Computed values

- Ca3Cu3As2Sb in P-62m, no. 189: LAK (remark: doubtful: it includes the strain energy of another functional's geometry) heat of formation -0.73 eV per atom
- TaWN2 in P-3m1: r²SCAN heat of formation -0.66 eV per atom
- D019 MoCo3 in P63/mmc: GGA-PBEsol heat of formation -0.11 eV per atom [observed: formation enthalpy = -21.2 kJ/mol, or -0.05493 eV/atom (298 K, solid-electrolyte emf data)]
- Zr4CN in Cmmm: LAK (remark: doubtful: it includes the strain energy of another functional's geometry) heat of formation -0.99 eV per atom
- Mo2WAl in P4/mmm, no. 123: PET-MAD-S 1.6 (machine-learned potential) heat of formation -0.02 eV per atom
- Y4Sb3Bi in P2/c: GGA-PBEsol heat of formation -1.14 eV per atom
- WAu3 in P63/mmc, no. 194: r²SCAN heat of formation 0.57 eV per atom
- WPdTe3Se in P3m1, no. 156: PET-OMAD-S (machine-learned potential) heat of formation -0.04 eV per atom
- SnSe in Pm-3m: SCAN+rVV10 heat of formation -0.08 eV per atom [observed: SnSe (Pnma): formation enthalpy = -21.7 kcal/mol (298 K, hot-zone calorimetry)]
- GeTiO3 in Pm-3m, no. 221: r²SCAN heat of formation -2.15 eV per atom
- Fe3MnNi12 in P4/mmm, no. 123: r²SCAN heat of formation -0.16 eV per atom
- SrAu4Sb4 in I4/m, no. 87: HSE heat of formation -0.29 eV per atom
- BaAgAsO4 in P-42c, no. 112: r²SCAN heat of formation -1.69 eV per atom
- Rh2Ni in C2/m: SevenNet-0 (machine-learned potential) heat of formation 0.04 eV per atom
- Hg3Zn5S6Te2 in P3m1, no. 156: LDA (remark: doubtful: it includes the strain energy of another functional's geometry) heat of formation -0.53 eV per atom
- Ta4Fe2NiPtSn4 in I-4, no. 82: GGA-PBEsol heat of formation -0.31 eV per atom